Simulation summary

formula, symmetry, system, observed, method, remark, result
B1 TaC, -, crystal structure from r2SCAN, -, r2SCAN with spin–orbit coupling + Boltzmann transport with a constant mean free path, the same calculation in r2SCAN missed its lab check, effective carrier density derived from the magnitude of the averaged Hall coefficient at 295 K 6.46 ×10²² cm⁻³; μH/λ at 295 K (mean free path λ in nm) 1.38 cm² V⁻¹ s⁻¹
water-solvated [NbO(NH3)(OH)3(H2O)] complex, -, "distorted octahedral, S = 0", -, B3LYP-D4/C-PCM with no outer waters, -, Nb–N(NH3) distance 2.335 angstrom; Nb–O(oxido) bond length 1.735 angstrom; shortest Nb–OH bond length 1.968 angstrom; longest Nb–OH bond length 1.993 angstrom; d(Nb–OH2) 2.453 angstrom
bare Mo(110), -, "reaction Hacac → C5H7O2* + H* (by C-H scission; Hacac = acetylacetone (enol)), 1.12 nm² cell, gas at 10 Pa", -, transition-state theory on r2SCAN+rVV10, this method missed its lab check on sticking probabilities, "common logarithm of the net per-site reaction rate in s⁻¹ at 150 °C, competition from other reactions ignored 4.4; common logarithm of the net per-site reaction rate in s⁻¹ at 250 °C, competition from other reactions ignored 4.4; common logarithm of the net per-site reaction rate in s⁻¹ at 350 °C, competition from other reactions ignored 4.3; common logarithm of the net per-site reaction rate in s⁻¹ at 450 °C, competition from other reactions ignored 4.3"
gas-phase dissociative electron attachment e⁻ + SbH2(SiMe3) → SbH(SiMe3) + H⁻, -, -, -, ωB97M-V//ωB97X-D3(BJ), not checked against measurements, thermodynamic threshold (T = 0 K) 2.01 eV
clean Si-Co-Si trilayer-terminated CoSi2(111), -, "C atom (bonded to H and 2 C; one of 5 alike) of intact adsorbed MgCp2, θ = 0.91 nm⁻²", -, PBEsol ΔSCF on r2SCAN+rVV10 geometries, "its lab check passed, but had no case like this; partly dissociated, with a bond stretched by over 18%", C 1s core-electron binding energy (CEBE) from EF on a scale anchored to one measured line 284.18 eV
pristine Pt(111), -, "surface Pt atom (bonded to 9 Pt, and to Mo of the adsorbate; 0.1 Å above the adsorbate-free surface's top heavy atom; one of 2 alike) beside the adsorbed product of the step MoO2Cl2 → MoOCl2* + O*, θ = 0.94 nm⁻²", -, RPBE ΔSCF on r2SCAN+rVV10 geometries, "its lab check passed, but had no case like this; the program warned about the relaxation's electronic state; the product may have lower forms", Pt 4f7/2 core-electron binding energy (CEBE) from EF on a scale anchored to one measured line 71.27 eV; EB(Pt 4f7/2) − EB(substrate Pt 4f7/2) 0.21 eV
L12 Ag3Mg, -, -, a = 4.109 Å (diffraction), r2SCAN, -, a-axis length 4.119 angstrom
[Cu(C4H5NO4)(H2O)]- (solvent: water), -, "T-shaped, singlet, ligand bound by 1 amine N and 1 carboxyl O; ligand, in any protonation state: L-aspartate", -, ωB97M-V/SMD//B3LYP-D4 with no outer waters, -, E_HOMO -8.175 eV; lowest unoccupied molecular orbital (LUMO) energy (state may be diffuse) 0.692 eV; implicit solvation energy -421.9 kJ mol⁻¹; electric dipole moment with respect to the center of mass 21.30 D
4H-SiC(11-20)/SiO2 interface structure, -, "O vacancy (charge +1; spin moment 1 μB; 0.6 Å into the amorphous SiO2 from the interface; nearest its centre are C at 1.7 Å, Si at 2.2 Å and O at 2.3 Å) in a stack", -, PBEsol on HSE06 geometries, atoms' shifts narrowly missed their lab check; one small model of the interface, initial-state C 1s XPS shift produced by the defect at a single atomic site 2.9 Å from its center 0.65 eV; initial-state O 1s XPS shift produced by the defect at a single atomic site 2.9 Å from its center 0.46 eV; initial-state O 1s XPS shift produced by the defect at a single atomic site 3.0 Å from its center 0.70 eV; initial-state Si 2p XPS shift produced by the defect at a single atomic site 3.1 Å from its center 0.20 eV; initial-state Si 2p core-level shift (CLS) in binding energy due to the defect for a single atom at 3.4 Å from its centre (lower in value of 2 inequivalent sites there) 0.55 eV; initial-state Si 2p BE shift due to the defect for the atom with the higher of 2 distinct values 3.4 Å from its center 0.69 eV
HCl on CO/Rh(111) at a precoverage of 7.9 CO/nm², -, 1.01 nm² surface supercell, -, rev-vdW-DF2, -, shortest Cl–Rh bond length between adsorbate and surface 2.49 angstrom; d_Cl–H of the adsorbed species 1.35 angstrom
Ge, "Fd-3m, cubic", "[100] tensile test at a constant confining pressure of 8 GPa, other stresses relaxed, stress and strain measured from the hydrostatically compressed state", -, HSE06 on r2SCAN geometries, past the first instability in r2SCAN; on a coarse k-mesh that may miss the band edges, Eg at the highest stress reached with r2SCAN 0.00 eV
gas-phase ion-pair formation e⁻ + SnMe3(O2CH) → SnMe3⁺ + O2CH⁻ + e⁻, -, -, -, B2GP-PLYP-D3(BJ)//ωB97X-D3(BJ), not checked against measurements, thermodynamic threshold (T = 0 K) 7.11 eV
low-density amorphous InGaZnO4 (5.53 g/cm³), -, "O atom (bonded to 1 In, 1 Ga and 2 Zn; 2.84 Å from the defect) at an O vacancy (charge 0; the missing O was bonded to 3 In and 1 Ga; nearest metals In at 2.2 Å, Ga at 2.2 Å, In at 2.4 Å, In at 2.8 Å and In at 3.0 Å)", -, HSE06 on r2SCAN geometries, such values missed their lab check; a learned potential made the glass, ¹⁷O quadrupole coupling constant (C_Q) 2.51 MHz
bare (100) face of TiN, -, "reaction [C4H9O3P]H* + RuCp2 → [C4H9O3P]Ru(C5H5)* + CpH (RuCp2 = bis(cyclopentadienyl)ruthenium) at a full inhibitor layer of butylphosphonic acid (bound by BuPO3H2 → PC4H10O3* + ½ H2; 5.6 per nm²), less one molecule per cell,, in-plane cell area 1.78 nm², pressure of the gas 10 Pa", -, transition-state theory on optB88-vdW//r2SCAN+rVV10, not checked against measurements; with estimated vibrations, "Arrhenius parameter Ea for the rate constant from the adsorbed state at 250 °C 2.69 eV; log k (base 10, k in s⁻¹) for the surface reaction from the adsorbed state at 250 °C -13.2; log10(k_rev/s⁻¹) at 250 °C 12.4; log10 of the fraction of impinging molecules that react at 250 °C -22.5"
aqueous species Fe(C6H4NO2)(H2O)4²⁺, -, "octahedral, sextet, ligand bound by 1 carboxyl O and 1 ring N; ligand, in any protonation state: picolinate", -, ωB97M-V/SMD//B3LYP-D4 with no outer waters, -, Fe–O(carboxy) WBI 0.42; Wiberg index of the bond between iron and the ligand's endocyclic nitrogen 0.29; WBI_min(Fe–OH2) 0.22; max. WBI(Fe–OH2) 0.24
(101)-oriented α-cristobalite SiO2 with a single-silanol surface concentration of 4.9 × 10¹⁴ cm⁻², -, "N atom (in C7H15N2, which has no bond to the surface; bonded to H and 2 C; donating an H bond to O; one of 2 alike) of reacted N,N'-dimethyl-2,4-pentanediimine (enamine) (turned into C7H15N2 (with H from the slab, with no bond to the surface)), θ = 0.61 nm⁻²", -, r2SCAN ΔSCF on r2SCAN+rVV10 geometries, not checked against measurements; other products may be lower, core-level N 1s binding-energy shift (relative to N bonded to H and 2 C in gaseous Hnacnac) 0.78 eV; initial-state part of the N 1s shift (relative to N bonded to H and 2 C in gaseous Hnacnac) 1.64 eV; final-state (screening) part of the N 1s shift (relative to N bonded to H and 2 C in gaseous Hnacnac) -0.86 eV
"structurally rearranged, initially clean (001) face of monoclinic HfO2 with 5.7 oxygen atoms per square nanometer each replaced by 2 Cl", -, "reaction O(surface) + Cl2(g) → 2 Cl(surface) + 1/2 O2(g), surface unit cell of 1.05 nm²", -, RPBE//r2SCAN+rVV10, "not checked against measurements; a rebuilt layer, which a real surface needn't reach", ΔEr averaged over coverage from 0 to this value -0.17 eV
4H-SiC, -, "In substitutional on C, 4H, C(h) site, charge state +1, 2 unpaired electrons, free-carrier scattering neglected, defect concentration 1×10²⁰ cm⁻³, directionally averaged", -, HSE06 (partly with r2SCAN force constants) + T-matrix and Boltzmann transport, "the same calculation in r2SCAN missed its lab check on dopants that give free carriers; the defect's scattering is probably a little low; leaves out scattering by the defect's spin or reorientation; from a small supercell, whose images affect the defect strongly", 300 K lattice thermal conductivity with phonon MFPs boundary-limited to 20 nm 22.7 W/mK; 300 K lattice thermal conductivity with phonon MFPs boundary-limited to 100 nm 43.8 W/mK; 300 K lattice thermal conductivity with phonon MFPs boundary-limited to 1000 nm 66.3 W/mK
a 3-layer stack of InSe in AbbA BccB CaaC stacking, -, "sites lettered from the bottom, anions in capitals", -, LDA, not checked against measurements, Ev vs. top-surface vacuum level -5.636 eV; conduction band edge Ec relative to the vacuum level on the upper side -4.828 eV
aqueous cleavage of the Si-O bond of Si(C2H5)(OH)2-OSiH3 (a cluster model of a low-k film or a silane's monolayer) by HF, -, "associative pathway, 3 additional explicit waters, etchant concentration 1 mol/L", -, ωB97M-V/C-PCM//B3LYP-D4, "this method missed its lab check; in ωB97M-V/SMD it lies below a neighboring minimum, so is no barrier from that side", "Gibbs free energy difference ΔG at 25 °C of transition state 1 (Si-F formation accompanied by H transfer) with respect to the sum of the isolated reactants 73.2 kJ mol⁻¹; G_rel of the 2nd TS (H transfer, 25 °C, reference: reactants at infinite separation) 55.0 kJ mol⁻¹; ΔG‡ for Si-O bond cleavage via TS3 measured from the separated reactants at 25 °C 43.4 kJ mol⁻¹"
freestanding (101)-oriented nonpolar Pbcn Hf0.5Zr0.5O2 thin film with a thickness of 12 cation layers, -, "hkl relative to a 4.9 Å × 5.7 Å × 5.2 Å cell, alternating Hf and Zr cation planes, unpassivated", -, r2SCAN+rVV10, not checked against measurements, average nearest-neighbour bond length in cation plane 7 starting from the higher-vacuum-level face 2.089 angstrom; average nearest-neighbour bond length in cation plane 8 starting from the higher-vacuum-level face 2.088 angstrom; average nearest-neighbour bond length in cation plane 9 starting from the higher-vacuum-level face 2.089 angstrom; average nearest-neighbour bond length in cation plane 10 starting from the higher-vacuum-level face 2.081 angstrom; average nearest-neighbour bond length in cation plane 11 starting from the higher-vacuum-level face 2.108 angstrom; average nearest-neighbour bond length in cation plane 12 starting from the higher-vacuum-level face 2.088 angstrom
ZnO, "P63mc, hexagonal", "wurtzite, (11-22)[-1-123] shear, all other stress components relaxed", -, r2SCAN, -, strain normal to the shear plane at 21% shear strain 2.8 %; strain normal to the shear plane at 24.5% shear strain 3.3 %; strain normal to the shear plane at 26.2% shear strain 3.6 %; strain normal to the shear plane at 28% shear strain 3.8 %
elementary step CH3N(C)CHC* + * → CH3NC* + CHC* on Co(0001), -, -, -, harmonic transition-state theory on rev-vdW-DF2, this method missed its lab check on barriers, log10 of the forward rate coefficient in s⁻¹ at 200 °C 1.4; log10 of the forward rate coefficient in s⁻¹ at 300 °C 3.5; log10 of the forward rate coefficient in s⁻¹ at 400 °C 4.9; base-10 logarithm of the per-site reverse rate constant in s⁻¹ at 300 °C and unit coverages 1.5
ScAl7N8, Cm, "Fe on Sc's site, an ordered alloy, with the pure elements as reservoirs", -, r2SCAN with HSE06 band edges, not checked against measurements, defect formation energy E^f for a mid-gap Fermi level 3.32 eV; thermodynamically stable charge state at EF = E_VBM + Eg/2 0.00 e
one Cu ad-atom on Cu(111) covered by 1.0 ML of pseudomorphic Rh, -, -, -, RPBE, the same calculation in r2SCAN+rVV10 missed its lab check on metal adatoms; the program warned about an electronic state; the added element's arrangement is assumed, adatom binding energy relative to the free atom (negative = bound) -2.448 eV
non-crystalline In–Ga–Zn oxide with [In]:[Ga]:[Zn] = 1:1:2, -, "O atom (bonded to 2 In and 2 Ga; 3.09 Å from the defect) at an O vacancy holding one H (charge -1; as H on metal; the missing O was bonded to 2 Ga and 1 Zn; nearest metals In at 1.8 Å, Zn at 2.1 Å, Ga at 2.7 Å, In at 3.0 Å and Ga at 3.1 Å)", -, r2SCAN, "such values missed their lab check; a learned potential made the glass; it may ionize in a larger cell; metals trap two of the electrons, and in HSE06 such forms are almost never as stable as charge +1", ¹⁷O quadrupole coupling constant (C_Q) 1.67 MHz; asymmetry parameter of the nuclear quadrupole interaction 0.62
isolated neutral He–Br diatomic system, -, "different orbitals for different spins, lowest state found", -, scalar-relativistic r2SCAN, -, twice the total spin projection (2S_z) at 0.7 Å 1; twice the total spin projection (2S_z) at 0.8 Å 1; twice the total spin projection (2S_z) at 0.9 Å 1; twice the total spin projection (2S_z) at 1 Å 1; twice the total spin projection (2S_z) at 1.1 Å 1; twice the total spin projection (2S_z) at 1.2 Å 1
monoclinic ZrO2, P21/c, "Sn on Zr's site, in its lowest form at each charge", -, HSE06, not checked against measurements, "trace of the relaxation volume tensor for q = +1, EF at the VBM 1.1 Å3; Ω_rel for q = +1 with EF at the conduction-band minimum 0.5 Å3"
hexagonal BN, -, "O substitutional on N adjacent to a B-site vacancy, expt. lattice, Q = -2", -, r2SCAN, -, "avg. Bader charge (2 B sites, 1.9 Å from defect center) 2.27 e; avg. Bader charge (2 N sites, 2.3 Å from defect center) -2.18 e; atoms-in-molecules (AIM) charge of one nitrogen atom 2.5 Å from the defect's center -2.21 e; atoms-in-molecules (AIM) charge of one nitrogen atom 2.6 Å from the defect's center -2.21 e; atoms-in-molecules (AIM) charge of one boron atom 2.6 Å from the defect's center 2.22 e; atoms-in-molecules (AIM) charge of one boron atom 2.7 Å from the defect's center 2.22 e"
Ga6Y, "P4/nbm, tetragonal", crystal structure from r2SCAN, -, PBEsol + Boltzmann transport with a constant mean free path, the same calculation in r2SCAN missed its lab check; so anisotropic that a polycrystal's value can lie far from the mean, "normal Hall coefficient at 295 K (low field along a, negative for n-type conduction) -3.93 ×10⁻¹⁰ m³/C; 295 K low-field ordinary Hall coefficient (B along c, electrons negative, holes positive) 0.509 ×10⁻¹⁰ m³/C; direction-averaged ordinary low-field Hall coefficient RH at 295 K (negative for electrons) -2.45 ×10⁻¹⁰ m³/C"
the transition state of the gas-phase protolysis TiF4 + CH3CH(CH3)OH → Ti(CH3CH(CH3)O)F3 + HF, -, singlet path, -, ωB97X-D3(BJ), -, d(H–F) of the forming bond 1.12 angstrom; Mayer bond order between the bond-forming H and F atoms 0.52
Mn substitutional at the Mo site of freestanding single-layer 2H-MoSe2, -, -, -, HSE06, "may be a broken-symmetry spin state; such sites, shapes and spins missed their lab check", net magnetic moment from spin at q = +1 0.0 Bohr magnetons; net magnetic moment from spin at q = 0 1 Bohr magnetons; net magnetic moment from spin at q = -1 2 Bohr magnetons